Calculated properties

GeZrO3 (space group No. 221), cell parameters taken from SnZrO3 by PBE0 → calculated lowest direct bandgap 3.511 eV
lead metavanadate (space group No. 12), (001) plane strained biaxially by +1% by HSE06 → calculated lowest direct bandgap 3.347 eV; vs measured: unstrained PbV2O6 (Pnma): band gap 2.6 eV